Computed values

tetragonal Zr3Hf2O10 (I4/mmm) was studied in DFT (PBEsol), where its lattice constant a equals 3.569 Å, its lattice constant c equals 25.24 Å, its density equals 8.164 g/cm³, its mean distance to the nearest neighbour equals 2.182 Å, its shortest distance from Zr to its first shell of neighbours equals 2.190 Å and its longest distance from Zr to its first shell of neighbours equals 2.192 Å. Within DFT (r2SCAN), monoclinic Ni2PdIrSi4 (Pm) is found to have a density of states within about 0.2 eV of the Fermi level of 0.226 states/eV per atom. monoclinic titanium orthosilicate (TiSiO4) (P2) (+1.5% shear, axes [100] and [001]) was studied in DFT (PBEsol), where its calculated band gap equals 4.00 eV. monoclinic Pd4GeSi (C2/m) was studied in DFT (PBE), where its density of states within about 0.2 eV of the Fermi level equals 0.480 states/eV per atom. tetragonal Ni2HfCaC2 (P-4m2) was studied in DFT (PBE), where its volume equals 14.6 Å³ per atom. Within hybrid DFT (HSE06), In2AlAs2Sb (Imm2) is found to have a calculated smallest direct gap of 0.795 eV. Within DFT (PBEsol), trigonal ZnMnSe2 (P3m1) (ε_biax = -1.6% in the (11-20) plane) is found to have a strain normal to the (11-20) plane of 1.861 %. Within DFT (PBEsol), BiSbO4 (Cmmm) (+1.6% biaxial strain in the (001) plane) is found to have a longest distance from Bi to its first shell of neighbours of 2.432 Å and a strain normal to the (001) plane of -1.104 %. MgZnSiO4 (C2/m) (-3% uniaxial strain along [010]) was studied in DFT (PBE), where its electron effective mass equals 0.37 electron masses. Within DFT (PBE), monoclinic hafnium titanate (HfTiO4) (P2_1/m) is found to have a hole mass (harmonic mean over directions) of 1.723 m_e. Within PET-OMat-S (machine-learned potential), tetragonal Ta2La3N3O4 (I-4m2) (uniaxial strain ε = -2.25% along [110]) is found to have an energy relative to the unstrained cell of 3.142 meV/atom and a uniaxial stress, positive in tension of -3.160 GPa. LaYSc2O6 (P4/mmm) was studied in MACE-MPA-0 (machine-learned potential) (remark: without LO-TO splitting), where its highest zone-center phonon equals 803 cm⁻¹. hexagonal tin monocarbide (SnC) (P6_3mc) was studied in HSE06@PBE, where its calculated band gap equals 1.48 eV. monoclinic MoWSSe3 (Cm) was studied in GFN1-xTB (tight binding) (remark: doubtful), where its electron effective mass equals 0.79 electron masses. rhombohedral V2Ti3N5 (R-3m) (at p = 5 GPa) was studied in DFT (r2SCAN), where its change in volume equals -1.547 %. trigonal W2SSe3 (P3m1) (uniaxial strain ε = -1.5% along [1-100]) was studied in PBE+D3(BJ), where its lowest optical phonon at the zone centre (negative if imaginary) equals 27.64 cm⁻¹, its mean electronic relative permittivity equals 12.80 and its long-wavelength refractive index (mean over directions) equals 3.577. Within PET-OMAD-S+D3(BJ) (machine-learned potential), CuAu-ordered Ga2SbAs is found to have a volume of 24.7 Å³ per atom. rhombohedral manganese metatitanate (MnTiO3) (R3c) (ε_biax = +3% in the (0001) plane) was studied in DFT-LDA, where its calculated band gap equals 1.29 eV. Bi3Sb5 (R3m) was studied in SevenNet-l3i5 (machine-learned potential), where its elastic constant C44 equals 16.09 GPa. orthorhombic Au2CaBaSi2 (Pmm2) was studied in PET-OMAD-S (machine-learned potential), where its bulk modulus equals 63 GPa. ideal β-cristobalite silicon(IV) oxide (uniaxial strain ε = +2.4% along [001]) was studied in PBE+D3(BJ), where its volume equals 17.3 Å³ per atom. Experiment gives unstrained SiO2 (Fd-3m) a volume of 15.04 Å³/atom (diffraction). orthorhombic MoW3Se8 (Pmm2) (uniaxial strain ε = +1.5% along [010]) was studied in PBE+D3(BJ), where its longest distance from W to its first shell of neighbours equals 2.537 Å and its mean transverse strain equals -0.072 %. Within revTPSS, hexagonal NbTaS2Te2 (P-6m2) is found to have a density of states within about 0.2 eV of the Fermi level of 1.076 states/eV per atom. Within DFT (r2SCAN), orthorhombic Sn2CdPb3S6 (Cmmm) (ε_biax = -1.5% in the (100) plane) is found to have a longest distance from Pb to its first shell of neighbours of 3.127 Å and a strain normal to the (100) plane of 0.449 %.